DFT results

When monoclinic ZrW2VSi4 (C2/m, no. 12) is calculated with DFT-PBEsol, the density of states within about 0.2 eV of the Fermi level is 0.649 states/eV per atom.
When hexagonal W2Se3Te (P-6m2, no. 187) is calculated with r²SCAN+rVV10, the hole mass (harmonic mean over directions) is 0.775 m_e.
When trigonal GeSn4S7Se3 (P3m1, no. 156) is calculated with DFT-HSE06 (remark: doubtful: it includes the strain energy of another functional's geometry), the energy of formation is -0.33 eV/atom.
We ran DFT-PBEsol on hexagonal La2Se2HF (P-6m2, no. 187) and found that its bulk modulus is 83 GPa.
We ran MGGAC on rhombohedral Cd8SeTe7 (R3m, no. 160) and found that its computed smallest direct gap is 1.642 eV.
We ran optB88-vdW on rhombohedral Sr2OsRhO6 (R-3, no. 148) and found that its net moment is 0.28 μB/atom.
When orthorhombic MnFe3B4 (Pmm2, no. 25) is calculated with DFT-r2SCAN (remark: doubtful), the elastic Debye temperature is 846.2 K.
We ran DFT-r2SCAN on tetragonal Cr4Al3 (I4/mmm, no. 139) (-1.6% (001) biaxial strain) (remark: doubtful) and found that its strain normal to the (001) plane is 1.260 %.
We ran r²SCAN+D3(BJ) on NbI5 (P-1) (at 4 GPa) and found that its lattice constant a is 6.648 Å, its lattice constant b is 7.235 Å, its lattice constant c is 9.853 Å, its density is 6.131 g/cm³, its mean distance to the nearest neighbour is 2.688 Å and its shortest distance from Nb to its first shell of neighbours is 2.622 Å. When NbI5 (P-1) is measured, a = 7.591, b = 10.322, c = 6.977 Å (X-ray diffraction, on the paper's own axes). When NbI5 (monoclinic, P21/c) at ambient pressure is measured, the density is 5.29 g/cm³ (single crystal).
When orthorhombic Fe5CoPd4 (Cmmm, no. 65) is calculated with EAM (force field), the lowest optical phonon at the zone centre (negative if imaginary) is 94.53 cm⁻¹.
When orthorhombic BeAg2GeSe4 (Aem2, no. 39) is calculated with HSE12s (remark: doubtful: it includes the strain energy of another functional's geometry), the energy relative to the I-4 order is 107.4 meV/atom.
We ran DFT-r2SCAN on tetragonal zircon bismuth vanadate and found that its computed band gap is 2.84 eV.
We ran DFT-r2SCAN on orthorhombic RuCo2GeSi2 (Amm2, no. 38) (under uniaxial strain of +2% in the [001] direction, other dimensions fixed) and found that its net moment is 0.31 μB/atom.
We ran PET-OMat-S (machine-learned potential) on orthorhombic GaAl3P2As2 (Amm2, no. 38) (-2.4% (010) biaxial strain) and found that its volume is 21.5 Å³/atom.
We ran DFT-HSE06 on hexagonal BaRh3Zn2 (P6/mmm, no. 191) and found that its elastic constant C44 is 51.05 GPa, its Poisson's ratio (Hill average) is 0.312, its longitudinal speed of sound in a polycrystal is 4.486 km/s, its transverse speed of sound in a polycrystal is 2.346 km/s and its elastic Debye temperature is 297.4 K.
When tetragonal Fe5Pt4Ni (P4/mmm, no. 123) (under uniaxial strain of +1.5% in the [001] direction, other dimensions fixed) is calculated with DFT-HSE06 (remark: doubtful), the energy relative to the unstrained cell is 2.747 meV/atom.